Calculated properties

- NbGeSb (P4/nmm): r²SCAN ρph(300 K) along the best-conducting direction (r2SCAN) 32.77 μΩ-cm, ρ_max/ρ_min over crystal directions in r2SCAN 1.63, ρph(77 K) from Ziman's formula with r2SCAN 5.01 μΩ-cm, r2SCAN phonon-limited TCR at 300 K 0.372 % per K, Drude relaxation time at 300 K (r2SCAN) 27.5 fs, Drude plasma frequency calculated with r2SCAN 2.18 eV
- CsEr₆CI₁₂ (R3̄): HSE06 average volume per atom 37.4 Å^3/atom [lab value: volume 36.84 Å³/atom (diffraction)]
- gallium(III) phosphide (GaP): r²SCAN+rVV10 ρ_calc 4.16 g/cc, energy above the convex hull of competing phases -433 meV/atom, energy of cohesion 3.80 eV/atom [lab value: density 4130 kg/m³ (cubic -43m), cohesive energy 3.69 eV per atom (sphalerite, 298 K, atomization enthalpy, mass spectroscopy)]
- Zr3AsTe3 (P21/m): r²SCAN+rVV10 average volume per atom 25.9 Å^3/atom
- Co₄GeB (Pnma): r²SCAN+DMFT at 600 K with a fixed double counting, paramagnetic, with an assumed rate for phonons DMFT resistivity at 600 K 86 μΩ-cm
- ZnMnO₃ (R3̄): r²SCAN+U net spin moment 0.60 μ_B/atom
- Sc4Cr2O9 (P-3c1), temperature: 300: r²SCAN (remark: without scattering by spins) maximum directional lattice thermal conductivity at 300 K from the Boltzmann transport equation with r2SCAN 13.99 W/m-K, isotropic average of the lattice thermal conductivity tensor at 300 K without isotopic disorder (phonon Boltzmann equation, r2SCAN meta-GGA) 13.74 W/m-K, lattice thermal conductivity along the a axis at 300 K from the Boltzmann transport equation with r2SCAN 13.46 W/m-K, lattice contribution to the thermal conductivity along b at 300 K (Boltzmann transport, r2SCAN meta-GGA) 13.46 W/m-K, c-axis phonon thermal conductivity κph at T = 300 K (Boltzmann transport equation, r²SCAN meta-GGA) 13.99 W/m-K
- thallous phosphate (Tl₃PO₄) (P6₃): r²SCAN+rVV10 ρ_calc 7.91 g/cc, energy above the convex hull of competing phases -184 meV/atom, energy of cohesion 4.45 eV/atom
- Zr₂BS (P6₃/mmc): G0W0@r²SCAN hot-electron lifetime at 2 eV (G0W0) 8.4 fs, mean free path for inelastic scattering of 2 eV electrons at the G0W0 level 4.7 nm, mean free path for inelastic scattering of 5 eV electrons at the G0W0 level 0.8 nm, inelastic lifetime τ of 2 eV holes in the G0W0 approximation 5.6 fs, hole IMFP at 2 eV (G0W0) 1.3 nm
- MgCrV(PO₄)₂(OH)₂ (P1̄): Boltzmann equation in r²SCAN+U off-diagonal share of the phonon thermal conductivity at 300 K in an r2SCAN+U BTE calculation 3.60 %, mean phonon Γ/ω at 300 K (r2SCAN+U BTE) 1.55 %
- Mg₄CdTe₅ (P3m1): Boltzmann equation in r²SCAN+rVV10 highest-to-lowest directional ratio of lattice thermal conductivity κl at 300 K obtained by solving the BTE with r2SCAN force constants 1.68, lowest directional κL at 300 K (r2SCAN+vdW) 3.95 W/m-K, mean ratio of phonon line width to phonon frequency at 300 K (DFT-BTE, r2SCAN) 1.20 %, average lattice thermal conductivity at 300 K from the Boltzmann transport equation with r2SCAN 5.74 W/m-K
- TiW₂Si₆ (I4/mmm): r²SCAN heat of formation -0.34 eV/atom
- ferric vanadate-II: r²SCAN+U heat of formation -2.07 eV/atom [lab value: FeVO4 (P-1): formation enthalpy -277.72 kcal/mol (298 K)]
- Mg3Ag (P63/mmc): r²SCAN bulk modulus 53 GPa
- TiSn₂ (Fddd): r²SCAN net spin moment 0.00 μ_B/atom
- LiMg₆(0001) (P6₃/m): r²SCAN γ_surf 0.65 J/m^2
- Ta₂Mo₂O₁₁ (R3̄m): r²SCAN+rVV10 heat of formation -2.56 eV/atom
- Nb₂Te₂Se(1 0 0) (C2/m): r²SCAN+rVV10 γ_surf 0.30 J/m^2
- CaGaGe (P63/mmc): rev-vdW-DF2 average volume per atom 22.1 Å^3/atom [lab value: volume 22.31 Å³/atom (diffraction)]
- Mg₂Ga₂S₅ (P3̄m1): Boltzmann equation in r²SCAN+rVV10 proportion of κL due to wave-like phonon tunnelling at 300 K (Boltzmann equation, r2SCAN) 1.84 %, r2SCAN+vdW average phonon linewidth-to-frequency ratio at 300 K 1.4 %
- BiSb₃S₆ (P2₁/m): r²SCAN+rVV10 bulk modulus 34 GPa
- MgZn3Te4 (I-42m): HSE06 calculated smallest direct gap 2.39 eV, calculated band gap including spin-orbit coupling 2.09 eV [lab value: MgZn3Te4 (alloy, F-43m): band gap 2.4 eV (UV-vis-NIR transmittance)]
- Pd₃Se₄ (Fd3̄m): G0W0@r²SCAN mean free path for inelastic scattering of 5 eV electrons at the G0W0 level 2.3 nm, inelastic lifetime τ of 2 eV holes in the G0W0 approximation 5.0 fs, hole IMFP at 2 eV (G0W0) 1.16 nm
- magnesium orthogermanate (Mg₂GeO₄) (Fd3̄m), temperature: 300, mass of: Mg, mass: 58.7: Boltzmann equation in PET-OMat, on a structure that the potential relaxed and DFT didn't, with Mg's mass set to 58.7 wave-like tunneling fraction of κL at 300 K from the Boltzmann transport equation with a machine learning potential and one element's atomic mass altered 2.00 %, proportion of heat-carrying phonon scattering due to 4-phonon interactions at 300 K (Peierls-Boltzmann equation, machine-learning force field, one element assigned a different mass) 3.0 %, mean free path above which phonons carry half of the heat at 300 K (Boltzmann transport equation, machine-learned potential, altered mass for one element) 105.0 nm, κL along a at 300 K (MLIP + BTE, one element's mass changed) 24.51 W/m-K, κph,b (300 K, BTE with an ML potential, modified mass for one atomic species) 24.51 W/m-K, c-axis lattice thermal conductivity κl at T = 300 K from Boltzmann transport with a machine-learning force field (MLFF) and a modified mass for one atomic species 24.51 W/m-K